Simulation summary

We ran HSE06+D3 on HfPtSSe3 (Cm) and found that its calculated E_gap is 1.2 eV.
We ran vdW-DF on NiPtAl12 (P-1) and found that its calculated E_gap is 0.0 eV.
We ran HSE06+D3(BJ) on MgCdSn4O6 (Pm) and found that its calculated E_gap is 0.7 eV.
We ran HSE06 on MgCd2HgTe4 (P3m1) (P3m1 order with 10% unlike pairs) and found that its calculated E_gap is 1.1 eV.
In the lab, CuPS3 (P42/mnm) at ambient pressure shows a band gap of 2.2 eV (298 K, UV-vis diffuse reflectance). When CuPS3 (P42/mnm) (at 4 GPa) is calculated with HSE06, the calculated E_gap is 2.2 eV.
We ran HSE06 on ZrVCu2Ge4 (P4mm) and found that its calculated E_gap is 0.0 eV.
We ran MS-PBEl on CuCoGe (P-62m) and found that its calculated E_gap is 0.0 eV.
We ran MS-B86bl on YAl3O6 (R-3) and found that its calculated E_gap is 5.5 eV.
We ran LDA on SrBa3Au4 (P3m1) (on the lattice of SrCa3Au4) and found that its calculated E_gap is 0.0 eV.
We ran HSE12s on spinel CuCr2Te4 (spins up-up-down-down) and found that its calculated E_gap is 0.0 eV.
When TiSn2S6 (P-31m) is calculated with r2SCAN, the calculated E_gap is 0.4 eV.
When AsSe2 (C2/m) is calculated with TPSS, the calculated E_gap is 0.6 eV.